Computed values

NaCl-type rubidium bromide, -1.5% biaxial strain parallel to (110)
functional: MACE-MPA-0+D3(BJ) (machine-learned potential)
atomic volume: 39.7 Å³/atom
experiment: unstrained RbBr (Fm-3m): volume 40.65 Å³/atom (diffraction)

Pb2SnTiO6 [I4/m], +2% biaxial strain in the (100) plane
functional: DFT (PBE)
atomic volume: 13.5 Å³/atom

orthorhombic hafnium titanium niobium silicide HfTi₂NbSi₈ [Amm2]
functional: DFT (PBE)
density of states within about 0.4 eV of the Fermi energy: 0.350 states/eV per atom

trigonal lanthanum lutetium scandium oxide LaLuSc₂O₆ [P3̄m1], +0.5% biaxial strain parallel to (0001)
functional: r2SCAN meta-GGA
electron effective mass: 0.95 m₀

rhombohedral Fe₃Rh intermetallic [R3̄m]
functional: MACE-MPA-0 (machine-learned potential)
Voigt–Reuss–Hill shear modulus: 72.41 GPa
Hill Young's modulus EH: 193.1 GPa
elastic constant C11: 327.3 GPa
elastic constant C12: 152.5 GPa
elastic constant C13: 110.3 GPa
elastic constant C33: 340.1 GPa

tetragonal SnGeSi₁₄ [P4̄2m], -0.8% biaxial strain parallel to (001)
functional: DFT (PBE)
lattice strain Δd/d0 of the (001) planes: 0.609 %

monoclinic ruthenium platinum nickel silicide RuPtNi₂Si₄ [Pm]
functional: SevenNet-l3i5 (machine-learned potential)
bulk modulus K: 180 GPa

TaWCN [Cm], on the lattice of TaNbCN
functional: DFT (PBE)
density of states within about 0.2 eV of the Fermi energy: 0.103 states/eV per atom

Ga3PAs2 [Cm]
functional: DFT (PBEsol)
formation energy: -0.34 eV per atom

W3MoSe6Te2 [P3m1]
functional: DFT-LDA
electron effective mass: 0.53 m₀

Ti2S2Te [I41md], on the lattice of Ga2S2Te
functional: DFT (PBE)
net magnetic moment μ: 0.38 Bohr magnetons per atom

rhombohedral GeSiCSn [R3m]
functional: DFT-LDA
formation energy: 0.27 eV per atom

orthorhombic In₄NAs₃ [Amm2], at the lattice parameters of In₄NP₃
functional: DFT-LDA
density of states within about 0.2 eV of the Fermi energy: 0.152 states/eV per atom

cubic aluminum nitride [F4̄3m]
functional: HSE06@PBE
theoretical direct band gap: 5.337 eV
experiment: AlN (F-43m): smallest direct gap 5.93 eV (film, spectroscopic ellipsometry)

orthorhombic strontium bismuth niobium oxide Sr₂BiNbO₆ [Amm2]
functional: DFT (PBEsol)
Debye temperature derived from elastic moduli: 188.8 K

hexagonal lithium iron nitride LiFeN [P6₃mc], [0001] axis strained by +1.5%, remaining dimensions unchanged
functional: DFT (PBEsol)
remark: without LO-TO splitting
maximum zone-center phonon frequency (no LO-TO splitting): 746 cm⁻¹